First-principles data

formula & symmetry & case & method & remark & result & lab value \\
\hline
SrV$_{2}$O$_{6}$ & Pnma, No. 62 & - & r²SCAN+U & - & net magnetization 0.0 μB/atom & - \\
ordered CdSe$_{0.75}$S$_{0.25}$ & Pmn2$_{1}$, No. 31 & - & HSE06 & - & computed lowest direct bandgap 1.72 eV; computed fundamental gap including spin–orbit effects 1.61 eV & - \\
Ti2GaN & P63/mmc & - & the RPA on the bulk modulus (on r²SCAN's orbitals) & - & RPA bulk modulus 171.3 GPa & bulk modulus = 189 GPa (anvil cell compression) \\
Pd$_{7}$Zn & Fm$\bar{3}$m, No. 225 & (331) surface & r2SCAN & - & surface energy per unit area 1.7 J m⁻² & - \\
AuGaO$_{2}$ & R$\bar{3}$m, No. 166 & - & r2SCAN & - & theoretical density 10.31 g cm⁻³; energy relative to competing phases 3 meV per atom; cohesive energy of the solid 4.32 eV atom⁻¹ & - \\
LiNbO3-type LiTaO$_{3}$ & - & - & DD-RSH-CAM with spin-orbit coupling & - & computed band-gap energy 6.5 eV & band gap = 4.8 eV (powder, UV-vis diffuse reflectance) \\
HfV2O6 & Pbcn & - & r²SCAN+U & - & volume 10 A^3/atom & - \\
TiV$_{2}$O$_{4}$ & P$\bar{1}$, No. 2 & - & r²SCAN+U & - & volume 11 A^3/atom & - \\
CaNi4P3 & P4/mmm & - & r2SCAN & - & shear modulus μ 74 GPa; Young modulus 190 GPa & - \\
Ba3PbF8 & I4/mmm & - & GW (G0W0 from HSE06) & - & computed band-gap energy 9.1 eV & - \\
Ca3Ir2Ge3 & Cmcm & - & r2SCAN & - & volume 21 A^3/atom & - \\
cotunnite-type CaH$_{2}$ & - & (001) surface & r2SCAN & - & surface energy per unit area 0.7 J m⁻² & - \\
half-Heusler ScRhTe & - & light: 520, lifetime: 1, gap: G0W0, bands: semilocal & a photovoltaic cell's simulation (drift-diffusion, with G0W0's gap and AMSET on r²SCAN's bands) & - & power conversion efficiency under 520 nm laser illumination 8.04 %; PV cell open circuit voltage under laser light (λ = 520 nm) 0.30 V; short-circuit responsivity under a 520 nm laser 418 mA/W; fill factor under 520 nm laser illumination 63 % & - \\
MgTeO$_{4}$ & P2$_{1}$/c, No. 14 & (011) surface & r2SCAN & - & surface energy per unit area 1.1 J m⁻² & - \\
Zr$_{2}$CuSb$_{3}$ & P$\bar{4}$m2, No. 115 & - & HSEsol & - & computed band-gap energy 0.0 eV & - \\
NdGa & Cmcm & no spin & r2SCAN & - & theoretical density 6.74 g cm⁻³; DOS at the Fermi level 0.784 per eV per atom & - \\
RbBS2 & R-3c & - & diffusion Monte Carlo on cohesion (with LDA's fixed nodes) & - & DMC atomization energy per atom 4.21 eV atom⁻¹ & - \\
MnAsO4 & P21/c & - & a test of r²SCAN+U's magnetic order (no splitting calculated) & not an altermagnet & mean AM spin splitting at the HSE06 level 0.000 eV & - \\
Mn$_{5}$As$_{4}$ & Cmc2$_{1}$, No. 36 & - & r2SCAN & - & theoretical density 6.12 g cm⁻³; energy relative to competing phases 22 meV per atom; cohesive energy of the solid 3.48 eV atom⁻¹; DOS at the Fermi level 0.35 per eV per atom & - \\
LiMgVO$_{4}$ & Cmcm, No. 63 & - & r2SCAN & - & net magnetization 0.0 μB/atom & - \\
tetragonal Ca$_{3}$Mn$_{2}$Ge$_{3}$O$_{12}$ garnet & - & - & PBEsol+DMFT at 600 K & - & DMFT magnetic-ion character of the band-edge states (lesser of the two edge values, 0 if there is no gap or a broad band defines it) 61 %; DMFT average long-lived local moment per Mn atom 3.91 μB & - \\
Ti6PtIn & Pm-3 & - & r2SCAN & - & heat of formation -0.4 eV atom⁻¹ & - \\
NaZn2InTe4 & I-42m & - & r²SCAN+rVV10 & - & theoretical density 4.99 g cm⁻³; energy relative to competing phases 59 meV per atom; cohesive energy of the solid 2.72 eV atom⁻¹ & - \\
Ag2BeSnSe4 & I-4 & - & r2SCAN & - & net magnetization 0.0 μB/atom & - \\